Computed values

orthorhombic CoFeNiPt (#47) by PET-OMat-S (machine-learned potential) => cell volume per atom 12.4 Å3/atom
orthorhombic AlGaIn2N6Sc2 (#25), SL with (m, n) = (2, 2) by PBE => density 6.119 g/cm³, average nearest-neighbour interatomic distance 2.163 angstrom, a-axis lattice constant 3.153 angstrom, unit-cell edge length b 4.564 angstrom, unit-cell parameter c 18.87 angstrom, average bond length from Al to its 6 closest atoms 2.166 angstrom
orthorhombic GePdPtSi (#31), SL with (m, n) = (2, 2) by PBEsol (remark: doubtful: it includes the strain energy of another functional's geometry) => enthalpy of formation -0.54 eV atom⁻¹
trigonal S2Se2SnZr (#156) by rev-vdW-DF2 => density 4.857 g/cm³, average nearest-neighbour interatomic distance 2.650 angstrom, a-axis lattice constant 3.753 angstrom, unit-cell parameter c 12.11 angstrom, average bond length from Zr to its 6 closest atoms 2.587 angstrom
CrNF (Cmmm) by MS2 => mean density of states in a window of roughly ±0.4 eV centred on EF 0.208 states/eV per atom, spin polarisation in the vicinity of the Fermi level 90.43 %, largest atomic spin magnetic moment 2.452 μ_B
tetragonal LiRbS (#129) by r2SCAN => computed band gap 3.47 eV
monoclinic BrCl2IK4 (#10), SL with (m, n) = (3, 3) by PBE => electron effective mass m* 0.41 m_e
hexagonal IrPt (#187), SL with (m, n) = (3, 3) by CHGNet 0.3.0 (machine-learned potential) => cell volume per atom 15.1 Å3/atom
Bi2Se3, atomically thin sheet, parallel bilayer, Se-on-Se stacking by PBE+D4 => IP 5.69 eV
orthorhombic AgAuIn2 (#51) by PBEsol => cell volume per atom 21.9 Å3/atom
monoclinic AlGaO3 (#8) by PBEsol => enthalpy of formation -2.53 eV atom⁻¹
SnSiC2 (P-4m2) by WC => cell volume per atom 12.9 Å3/atom
Sb2Te3, atomically thin sheet, parallel bilayer, Te-on-Te stacking by PBE+D3(BJ) => computed smallest valence-to-conduction band gap at the same k-point 0.703 eV
HfSeS (P-3m1), 2 + 2 superlattice by PET-OMAD-S+D3(BJ) (machine-learned potential) => isotropic shear modulus μ (Hill approximation) 32.72 GPa, E_VRH 78.65 GPa, single-crystal elastic constant C11 121.5 GPa, single-crystal elastic constant C12 20.51 GPa, single-crystal elastic constant C13 17.32 GPa, single-crystal elastic constant C33 62.15 GPa
NbWGeSi3 (Cm) by r2SCAN => average bond length from Nb to its 10 closest atoms 2.697 angstrom
orthorhombic Ag2AsK4P (#38), SL with (m, n) = (1, 1) by r2SCAN => cell volume per atom 28.9 Å3/atom
TiTaWVC2 (Pm), 2 + 2 superlattice by optB88-vdW (remark: doubtful: the average over energy may be far from the value at the Fermi level itself, and can even change the other way) => mean density of states in a window of roughly ±0.4 eV centred on EF 0.469 states/eV per atom
ZrTiN (Pmn21) by r2SCAN (remark: doubtful: it includes the strain energy of another functional's geometry) => enthalpy of formation -1.39 eV atom⁻¹
orthorhombic La6LuSc (#25), SL with (m, n) = (3, 3) by r2SCAN => enthalpy of formation 0.05 eV atom⁻¹
Ti4Ag2LiCu (P4mm), 1 + 1 superlattice by MACE-MPA-0 (machine-learned potential) => enthalpy of formation -0.05 eV atom⁻¹
WSeTe, sheet, two layers, parallel, Te over a hollow by PBE+D3(BJ) => a-axis lattice constant 3.389 angstrom, average nearest-neighbour interatomic distance 2.603 angstrom, geometric thickness (center to center of the outermost atoms) 10.13 angstrom, center-to-center interlayer distance 6.621 angstrom
monoclinic Al3AsP2 (#8) by PBEsol+D3(BJ) (remark: doubtful) => electron effective mass m* 0.32 m_e
orthorhombic Co2Rh2Ru2TaTi (#47), SL with (m, n) = (2, 2) by rSCAN (remark: doubtful: it includes the strain energy of another functional's geometry) => enthalpy of formation -0.29 eV atom⁻¹
hexagonal BiNi2Sn (#187), SL with (m, n) = (1, 1) by PBEsol => computed band gap 0.00 eV
MoSe2, atomically thin sheet, two monolayers stacked with a 180° twist, selenium over hollow sites by LDA => CBM depth below vacuum 4.15 eV
1T-Se2Ti (#164) by PBE+D3(BJ) => cell volume per atom 20.5 Å3/atom; vs experimental value: volume = 21.80 Å³/atom (diffraction)
hexagonal AuO2Pb (#194) by PBE => cell volume per atom 19.0 Å3/atom
BiGe2SbSe5, atomically thin sheet, bilayer, parallel stacking, Se over Sb by RPBE (remark: doubtful) => CBM depth below vacuum 4.28 eV
FeCoPt (I4mm) by MACE-MPA-0 (machine-learned potential) => cell volume per atom 13.1 Å3/atom
trigonal AgGaO2 (#156) by PBEsol => computed band gap 0.00 eV; vs experimental value: AgGaO2 (α, delafossite, R-3m): band gap = 2.38 eV
MoSTe, sheet, two layers, turned 180°, S over a hollow by LDA (remark: doubtful) => CBM depth below vacuum 3.55 eV
Bi2S3, atomically thin sheet, parallel bilayer, S-on-S stacking by r²SCAN+D3(BJ) => IP 6.52 eV